First-principles data

According to DFT-r2SCAN, ordered In0.75Al0.25 [P-6m2, No. 187] has a theoretical band gap of 0.0 eV.

At the PET-OMat-S (machine-learned potential) level, ZrNbCN [P4/mmm, No. 123] (ε_biax = +3.6% in the (001) plane, all other strains zero) shows a total energy per atom referenced to zero strain of 57.73 meV atom⁻¹ and an average in-plane stress (tensile positive) of 19.66 GPa.

According to PET-OMAD-S (machine-learned potential), ordered In0.5Al0.5P0.5As0.5 [Pmm2, No. 25] has an E_form of -0.3 eV/atom.

According to DFT-PBE, sodium lanthanum oxide [R-3m, No. 166] (remark: doubtful) has a lowest zone-center optical phonon frequency (negative if imaginary) of 113.7 cm-1.

At the optB88-vdW level, rock-salt silver(I) fluoride [Fm-3m, No. 225] (under uniaxial strain of -1.2% in the [001] direction) shows a total energy per atom referenced to zero strain of 0.276 meV atom⁻¹ and a uniaxial stress σ (positive in tension) of -0.502 GPa.

According to DFT-PBE, YGa2Al3N6 [P3m1, No. 156] (+3% (11-20) biaxial strain) has a lattice parameter along the a axis of 3.313 Å, a length of lattice vector c of 16.41 Å, a mass per unit volume of 4.288 g cm⁻³, an average distance from each atom to its closest neighbor of 1.978 Å, a minimum distance from Ga to its nearest neighbors of 1.998 Å and a d_max from Ga to its first coordination shell of 2.036 Å.

According to GFN1-xTB (tight binding), ordered Si0.5Sn0.5 [P6_3mc, No. 186] has a volume of 27 Å³ per atom.

According to DFT (LDA), ScIn3O6 [P-3m1] (+0.8% uniaxial strain along [11-20]) has a theoretical band gap of 1.0 eV.

Experiment gives PbSnO3 (Fd-3m) a band gap of 2.8 eV (powder, UV-vis diffuse reflectance). At the GW (G0W0 from PBE) level, PbSnO3 [P4mm] shows a theoretical smallest direct gap of 3.443 eV.

In the lab, Cr (Im-3m) at ambient pressure shows a = 2.88 Å. In the lab, Cr (bcc, Im-3m) at ambient pressure shows a density of 7.2 g/cm³ (293 K). According to DFT-PBEsol, bcc chromium metal (under 6 GPa pressure) has a lattice parameter along the a axis of 2.797 Å, a mass per unit volume of 7.892 g cm⁻³, an average distance from each atom to its closest neighbor of 2.422 Å, a minimum distance from Cr to its nearest neighbors of 2.422 Å, a d_max from Cr to its first coordination shell of 2.422 Å and a volume strain εV of -2.005 %.

As measured, YTaO4 (C2/c) has a formation enthalpy of -2067 kJ/mol, or -3.571 eV/atom (powder, 298 K, oxide melt solution calorimetry). At the SCAN level, fergusonite yttrium tantalate [C2/c, No. 15] (remark: doubtful: it includes the strain energy of another functional's geometry) shows an E_form of -3.6 eV/atom.

At the CHGNet 0.3.0 (machine-learned potential) level, La2FeAlO6 [R-3, No. 148] (ε_biax = +1.5% in the (0001) plane, all other strains zero) (remark: not the ground state) shows a total energy per atom referenced to zero strain of 5.694 meV atom⁻¹ and an average in-plane stress (tensile positive) of 5.131 GPa.

At the DFT-PBE level, Hf9Mo3CrGa [P6_3/mmc, No. 194] shows an E_form of -0.1 eV/atom.

At the DFT-PBE level, LaFePtSn2 [I-4m2, No. 119] shows a volume of 23 Å³ per atom.

According to DFT-PBEsol, Zr5CN4 [C2/m] has a minimum distance from Zr to its nearest neighbors of 2.266 Å and a d_max from Zr to its first coordination shell of 2.315 Å.

According to PET-OMat-S (machine-learned potential), Y3Sc3AlN7 [R3m, No. 160] has a B0 of 174 GPa.

According to DFT-PBEsol, CoNi4Cu5 [P-6m2] (-1.5% biaxial strain in the (0001) plane) has an out-of-plane strain normal to (0001) of 0.939 %.

According to DFT (LDA), antiperovskite Co3SnC [Pm-3m] (-2.4% biaxial strain in the (001) plane) has a D(E) averaged from about 0.2 eV below to about 0.2 eV above EF of 0.988 states/eV per atom, a spin polarization ratio near the Fermi energy of 7.27 % and a maximum local spin moment of 0.391 μB.

At the RPBE level, multilayer Ti3C2 MXene (remark: doubtful) shows a D(E) averaged from about 0.2 eV below to about 0.2 eV above EF of 0.286 states/eV per atom.

At the PW91 level, a nanosheet of Hf2VSe6 shows a D(E) averaged from about 0.2 eV below to about 0.2 eV above EF of 0.527 states/eV per atom, a spin polarization ratio near the Fermi energy of 83.15 % and a maximum local spin moment of 1.212 μB.

At the DFT-PBE level, ordered Cd0.5Zn0.5S [P3m1, No. 156] (uniaxial [1-100] strain of +1.5%, laterally clamped) (remark: doubtful) shows a mean clamped-ion dielectric constant of 6.051 and a long-wavelength index of refraction (isotropic average) of 2.460.

At the DFT-PBE level, Sc3V3Bi2 [Amm2, No. 38] (under 2 GPa pressure) (remark: doubtful) shows a D(E) averaged from about 0.2 eV below to about 0.2 eV above EF of 1.151 states/eV per atom.

According to PET-OMat-S (machine-learned potential), La2MnAlO6 [P4/mmm, No. 123] has a lowest zone-center optical phonon frequency (negative if imaginary) of 57.87 cm-1.

At the PET-OMat-S (machine-learned potential) level, BaNiHfO4 [I4mm, No. 107] shows a volume of 14 Å³ per atom.